DFT results

| formula | space group | measured | method | remark | result |
|---|---|---|---|---|---|
| β1-trinickel silicide | - | a = 3.5 Å (L1_2) | HSE06+D3 | - | lattice parameter a 3.415 Å |
| copper oxysulfate (Cu₂O(SO₄)) | C2/m | a = 9.355, b = 6.312, c = 7.628 Å (monoclinic dolerophanite, C2/m setting, x-ray diffraction, on the paper's own axes) | r2SCAN+rVV10 | - | lattice parameter a 9.288 Å; unit-cell parameter b 6.262 Å; c 7.558 Å; lattice parameter β 121.83 deg |
| Pd2In3 | P-3m1 | a = 4.53, c = 5.5 Å (D5_13 type) | HSE06 | - | lattice parameter a 4.571 Å; c 5.543 Å |
| cobalt(II,III) oxide (Co₃O₄) | Fd3̄m | a = 8.083 Å (spinel) | HSE06+D3 | D3 may have made this false | lattice parameter a 8.008 Å |
| C12A7 (Ca₁₂Al₁₄O₃₃) | I4̄ | - | r2SCAN | - | lattice parameter a 12.002 Å; c 11.903 Å |
| Ni3S4 | Fd-3m | a = 9.48 Å | r2SCAN | - | lattice parameter a 9.420 Å |
| gold monoselenide (AuSe) | C2/m | a = 8.363 Å (powder X-ray diffraction, on the paper's own axes) | r2SCAN | - | lattice parameter a 8.768 Å; unit-cell parameter b 3.692 Å; c 6.373 Å; lattice parameter β 104.72 deg |
| red lead (Pb₃O₄) | P4₂/mbc | a = 8.82, c = 6.59 Å (minium) | vdW-DF2 | - | lattice parameter a 9.192 Å; c 6.945 Å |
| rock-salt TmAs | Fm-3m | a = 5.711 Å (NaCl type) | LAK | - | lattice parameter a 5.789 Å |
| dysprosium gallium garnet (Dy₃Ga₅O₁₂) | Ia3̄d | a = 12.306 Å (300 K, diffraction) | PBE0 | - | lattice parameter a 12.271 Å |
| fcc platinum | - | a = 3.93 Å (fcc, 300 K) | PBE0 | - | lattice parameter a 3.936 Å |
| thallium gallium telluride (TlGaTe₂) | I4/mcm | a = 8.429 Å | revPBE+D3 | - | lattice parameter a 8.319 Å; c 6.789 Å |